A 2D form of HfZrSe4 (uniaxial strain εxx = +1.5%, x ∥ shortest lattice vector) was studied in PBEsol, where its in-plane transverse strain equals -0.300 %.
magnesium aluminate (space group Imma) was studied in SevenNet-0 (machine-learned potential), where its E_form equals -2.97 eV per atom. Experiment gives MgAl2O4 (spinel, Fd-3m) a formation enthalpy of -2303.6 kJ/mol (298 K).
GaAlSb2 (space group Cm) was studied in vdW-DF-cx, where its hole effective mass mh* harmonically averaged over directions equals 0.079 m_e.
dhcp Al (space group P63/mmc) was studied in r2SCAN, where its mean atomic volume equals 16.0 Å³ per atom. Experimentally, Al (Fm-3m) has a volume of 16.41 Å³/atom (diffraction).
Hf2Y (space group R-3m) was studied in PBEsol, where its mean atomic volume equals 24.0 Å³ per atom.
rock-salt GaN (space group Fm-3m) was studied in PBE+D3, where its aggregate shear-wave velocity VS equals 4.565 km/s and its elastic-constant Debye temperature TD equals 705.9 K. As measured, GaN (P63mc) has a transverse speed of sound of 4.444 km/s (single crystal, average of measured single-crystal elastic constants) and a Debye temperature of 600 K (298 K).
Within revPBE, GeScInSe4 (space group I-4m2) ((001) in-plane biaxial strain of +3%, no out-of-plane cell relaxation) is found to have a calculated E_gap of 0.00 eV.
TiNb (space group Cmmm) was studied in PBEsol, where its lowest zone-center optical phonon frequency (negative if imaginary) equals 75.31 cm⁻¹.
Ti2NbVSi4 (space group Pmmm) (+3% biaxial strain in the (001) plane, other dimensions held) was studied in PBEsol, where its near-Fermi-level density of states (DOS, window half-width ≈ 0.2 eV) equals 0.615 states/eV per atom, its energy relative to the unstrained structure equals 23.58 meV atom⁻¹ and its mean in-plane stress σ∥ (positive = tensile) equals 8.430 GPa.
Within LDA, CdZnTe2 (space group P3m1) is found to have a mean atomic volume of 29.6 Å³ per atom.
Within PBE0, cuprite cuprous oxide is found to have a calculated minimum direct energy gap of 2.642 eV. Experiment gives it a band gap of 2.1 eV (direct).
Sr2HfTiO6 (space group P4/mmm) (6 GPa) was studied in PBEsol, where its unit cell dimension a equals 5.585 Å, its unit-cell parameter c equals 3.981 Å, its mass density equals 6.654 g/cm3, its average nearest-neighbour interatomic distance equals 2.115 Å, its shortest O–X distance (X in the first shell) equals 1.918 Å and its longest O–X distance (X = first-shell neighbor) equals 2.032 Å.